With r2SCAN+rVV10, we obtain for YbSiBr6 (P-1, no. 2) (remark: the magnetic order is undecided) a largest atomic magnetic moment of 0.49 μB, a magnetic polarization J of 0.02 T, a magnitude of the spin polarization at the Fermi level of 100 % and a lowest energy among non-FM spin configurations, referenced to FM of 0.0 meV per magnetic atom.
With DFT (r2SCAN), we obtain for BaMn2P2 (I4/mmm, no. 139) a largest atomic magnetic moment of 3.70 μB and a magnetic polarization J of 0.00 T. Measurements on BaMn2P2 (I4/mmm) find an ordered moment of 4.2 μB (ThCr2Si2-type tetragonal, powder, for Mn, neutron diffraction).
With DFT (r2SCAN), we obtain for Ru3Pd (P-3m1, no. 164) (remark: the magnetic order is undecided) a largest atomic magnetic moment of 0.43 μB, a magnetic polarization J of 0.08 T, a magnitude of the spin polarization at the Fermi level of 23 % and a lowest energy among non-FM spin configurations, referenced to FM of 0.0 meV per magnetic atom.
Calculations on GeTcO4 (Pmn2_1, no. 31) with hybrid DFT (HSE06) yield a largest atomic magnetic moment of 1.64 μB, a magnetic polarization J of 0.00 T and a lowest energy among non-FM spin configurations, referenced to FM of -145 meV per magnetic atom.
Calculations on RuV2O6 (P2_1/c, no. 14) with r2SCAN+U yield a largest atomic magnetic moment of 1.00 μB, a magnetic polarization J of 0.00 T, a magnitude of the spin polarization at the Fermi level of 100 % and a lowest energy among non-FM spin configurations, referenced to FM of -81 meV per magnetic atom.
With DFT (r2SCAN), we obtain for Cr6GaGe (Pm-3, no. 200) a largest atomic magnetic moment of 2.28 μB, a magnetic polarization J of 0.00 T, a magnitude of the spin polarization at the Fermi level of 0.00 % and a lowest energy among non-FM spin configurations, referenced to FM of -111 meV per magnetic atom.
With DFT (r2SCAN), we obtain for Mo3BN5 (P-3, no. 147) a largest atomic magnetic moment of 0.12 μB, a magnetic polarization J of 0.01 T and a magnitude of the spin polarization at the Fermi level of 33 %.
Calculations on Mn8Ni6ZnGaSb8 (F-43m, no. 216) with DFT (r2SCAN) yield a largest atomic magnetic moment of 4.08 μB, a magnetic polarization J of 0.98 T, a magnitude of the spin polarization at the Fermi level of 55 % and a lowest energy among non-FM spin configurations, referenced to FM of 74 meV per magnetic atom.